Simulation summary

ordered In0.5Ga0.5N (space group Amm2) by HISS -> calculated widest gap near the Fermi level 2.172 eV, calculated gap between filled and empty levels 2.172 eV; vs experiment: In0.5Ga0.5N (alloy, wurtzite, P63mc): band gap 1.75 eV (film, 295 K, optical absorption)
HfLa2O5 (space group C2/c), Cl substituting for O (Cl_O) (site 1 of 3), 2.5% Cl by HSEsol -> calculated widest gap near the Fermi level 3.515 eV, calculated gap between filled and empty levels 1.150 eV, net spin moment of the cell 1 μB, largest spin moment on one atom 0.052 μB
Al2N3Sc (space group P3m1), neutral vacancy on the N sublattice (V_N) (site 6 of 6), 48-atom cell by HSE (remark: doubtful) -> calculated widest gap near the Fermi level 2.425 eV
delafossite silver indium oxide by LC-ωPBE -> calculated widest gap near the Fermi level 7.099 eV, calculated gap between filled and empty levels 7.099 eV; vs experiment: band gap 2.05 eV (3-layer polytype, powder, diffuse reflectance)
FrAt (space group Pm-3m) by HSE -> calculated widest gap near the Fermi level 3.413 eV, calculated gap between filled and empty levels 3.413 eV
AlGeO5Y (space group Pbam), Pb substituting for Al (Pb_Al), 1 in 4 by r²SCAN -> calculated widest gap near the Fermi level 2.519 eV, calculated gap between filled and empty levels 0.000 eV
chalcopyrite zinc silicon arsenide, Ir substituting for Si (Ir_Si), 1 in 8 by BEEF-vdW (remark: doubtful: the moment doesn't fit the electron count, so bands are partly filled on this k-mesh) -> calculated widest gap near the Fermi level 0.305 eV, calculated gap between filled and empty levels 0.000 eV; vs experiment: undoped ZnSiAs2 (chalcopyrite, I-42d): band gap 1.74 eV (300 K)
chalcopyrite-type zinc tin phosphide by M06-2X -> calculated widest gap near the Fermi level 3.982 eV, calculated gap between filled and empty levels 3.982 eV; vs experiment: band gap 1.66 eV (298 K, direct)
Sr5CaO6 (space group C2/m), Y substituting for Sr (site 2 of 3), 20% Y by GGA-PBEsol -> calculated widest gap near the Fermi level 3.177 eV, calculated gap between filled and empty levels 0.000 eV
BK2NaP2 (space group C2/m), neutral vacancy on the K sublattice (V_K) (8-fold site), 36-atom cell by B3LYP (remark: doubtful: the k-mesh, or the interpolation on it, may be too coarse) -> calculated widest gap near the Fermi level 2.125 eV, net spin moment of the cell 1 μB, largest spin moment on one atom 0.086 μB
CdSe3Te4Zn6 (space group Cm), S substituting for Te (S_Te) (site 2 of 4), 1 in 12 by HSE -> calculated widest gap near the Fermi level 1.415 eV, calculated gap between filled and empty levels 1.415 eV
Fr3IrF6 (space group Fm-3m) by RS-DDH -> calculated widest gap near the Fermi level 5.912 eV, calculated gap between filled and empty levels 5.912 eV